Calculated properties

Formula	Symmetry	Case	Functional	Result	measured
YInSc$_2$Te$_2$ (yttrium indium scandium telluride)	P4mm	-	WC	density of states within about 0.2 eV of the Fermi energy 1.022 states/eV per atom	-
MgPt$_2$Si (magnesium platinum silicide)	I4/mmm	on the lattice of MgPt2Ga	DFT (PBEsol)	density of states within about 0.2 eV of the Fermi energy 0.692 states/eV per atom; average Fermi velocity 4.183 10⁵ m/s; orientationally averaged unscreened plasma frequency 6.012 eV; ħω_p,ab 4.821 eV; c-axis unscreened plasma energy 7.870 eV; (ρλ)_avg over directions 8.943 10⁻¹⁶ Ω m²	-
TiWCrC3	P3m1	on the lattice of TiWTaC3	N12	density of states within about 0.2 eV of the Fermi energy 0.502 states/eV per atom; spin polarization near E$_F$ 21.04 %; largest on-site spin moment 1.812 Bohr magnetons	-
Ta-Pd compound TaPd$_2$	Immm	-	DFT (PBEsol)	density of states within about 0.2 eV of the Fermi energy 0.585 states/eV per atom; average Fermi velocity 5.261 10⁵ m/s; orientationally averaged unscreened plasma frequency 5.598 eV; (ρλ)_avg over directions 9.155 10⁻¹⁶ Ω m²	-
ScCuIn	F-43m	on the lattice of ScZnIn	optB88-vdW	density of states within about 0.2 eV of the Fermi energy 1.238 states/eV per atom; average Fermi velocity 2.610 10⁵ m/s	-
WVSi$_2$C$_4$	P3m1	-	OFR2	density of states within about 0.2 eV of the Fermi energy 0.391 states/eV per atom	-
ZrPdSi (zirconium palladium silicide)	P-62m	-	DFT-LDA	density of states within about 0.2 eV of the Fermi energy 0.447 states/eV per atom	-
Au$_3$InSb$_2$ (gold indium antimonide)	I4/mmm	-	rev-vdW-DF2	density of states within about 0.2 eV of the Fermi energy 0.465 states/eV per atom	-
Mn-Co compound MnCo$_3$	Pm-3m	-	OFR2	density of states within about 0.2 eV of the Fermi energy 1.387 states/eV per atom; average Fermi velocity 2.514 10⁵ m/s; spin polarization near E$_F$ 0.69 %; largest on-site spin moment 2.529 Bohr magnetons	Co0.75Mn0.25 (alloy, Fm-3m): ordered moment = 0.6 μB (for Co, average moment)
HfCo2Ag	P4/mmm	on the lattice of HfCo2Cu	DFT-LDA	density of states within about 0.2 eV of the Fermi energy 0.903 states/eV per atom; average Fermi velocity 2.140 10⁵ m/s; spin polarization near E$_F$ -59.43 %; largest on-site spin moment 0.373 Bohr magnetons	-
Y$_3$CoAl$_3$Si$_2$ (yttrium cobalt aluminum silicide)	P-62m	-	r²SCAN+rVV10	density of states within about 0.2 eV of the Fermi energy 0.261 states/eV per atom	-
W-Ta-Pt compound WTa$_2$Pt	P4/mmm	on the lattice of WMo2Pt	DFT (PBEsol)	density of states within about 0.2 eV of the Fermi energy 1.069 states/eV per atom; elastic constant C$_{12}$ 380.3 GPa; elastic constant C$_{13}$ 348.3 GPa; elastic constant C$_{33}$ 370.1 GPa; elastic constant C$_{44}$ 109.0 GPa	-
Cd-Pd-Cu compound CdPd$_2$Cu	Fm-3m	on the lattice of ZnPd2Cu	HSE06 hybrid DFT	density of states within about 0.2 eV of the Fermi energy 0.123 states/eV per atom	-
Mg-Sc-Cu compound Mg$_2$Sc$_2$Cu	I4/mmm	-1.5% uniaxial strain along [100]	r²SCAN+rVV10	density of states within about 0.2 eV of the Fermi energy 0.665 states/eV per atom	-
Sr-Pt-Zn compound SrPtZn	P-6m2	-	mBEEF	density of states within about 0.2 eV of the Fermi energy 0.384 states/eV per atom	-
Ti$_2$SnS$_5$Se	P3m1	-	DFT-LDA	density of states within about 0.2 eV of the Fermi energy 0.148 states/eV per atom	-
TiP-type MoC	-	-	r²SCAN-L	density of states within about 0.2 eV of the Fermi energy 0.365 states/eV per atom	-
Ga$_2$Al$_2$NSb$_3$	R3m	-	DFT (PBEsol)	density of states within about 0.2 eV of the Fermi energy 0.192 states/eV per atom	-
ordered TiGe$_{0.5}$Si$_{1.5}$	C2	-	r²SCAN+rVV10	density of states within about 0.2 eV of the Fermi energy 0.349 states/eV per atom	-
ZrTiNb$_2$N$_2$ (zirconium titanium niobium nitride)	Pm	on the lattice of ZrTiMo2N2	rSCAN	density of states within about 0.2 eV of the Fermi energy 0.354 states/eV per atom	-
ZnAl$_2$B$_6$ (zinc aluminum boride)	P6/mmm	on the lattice of MgAl2B6	HSE06 hybrid DFT	density of states within about 0.2 eV of the Fermi energy 0.082 states/eV per atom	-
YPdAs (yttrium palladium arsenide)	P-6m2	-	HSE06 hybrid DFT	density of states within about 0.2 eV of the Fermi energy 0.284 states/eV per atom; average Fermi velocity 5.330 10⁵ m/s	-
Pt-Cu compound Pt$_2$Cu	C2/c	on the lattice of Al2Cu	HSE12	density of states within about 0.2 eV of the Fermi energy 0.675 states/eV per atom	-
Sr-Au compound SrAu$_3$	R-3m	-	HSE06 hybrid DFT	density of states within about 0.2 eV of the Fermi energy 0.268 states/eV per atom; average Fermi velocity 9.012 10⁵ m/s	-